Simulation summary

1. rock-salt BaS in Fm-3m, N substituting for S, 25% N: PBE+D3 calculated widest gap near the Fermi level 1.223 eV, calculated gap between filled and empty levels 0.000 eV [expt.: undoped BaS (Fm-3m): band gap 3.88 eV]
2. InGa2P3 in I-4m2, tetragonal, neutral In monovacancy (VIn), 30 atoms per supercell: r2SCAN+D3(BJ) net spin moment of the cell 1.074 μB, largest spin moment on one atom 0.117 μB
3. Cu in Fm-3m, (111) surface, 4.1 Å film: PBE density of states within about 0.2 eV of the Fermi level 0.356 states/eV per atom
4. InGaAs2(11-20) surface in P3m1, trigonal, d_slab = 10.3 Å: HSE06 calculated band gap 1.65 eV [expt.: Ga0.5In0.5As (alloy, F-43m): band gap 0.72 eV (polycrystal, 300 K, direct, n = 5e16 to 2.5e18 cm-3, photoconductivity)]